compound  functional  unit-cell parameter a [angstrom]  b-axis length [angstrom]  length of lattice vector c [angstrom]  unit-cell angle β [degrees]  experiment
O'3-NaNiO₂  MS2  5.329  2.816  5.560  110.86  a = 5.319, b = 2.845, c = 5.583 Å (Rietveld refinement of powder X-ray and neutron diffraction, on the paper's own axes)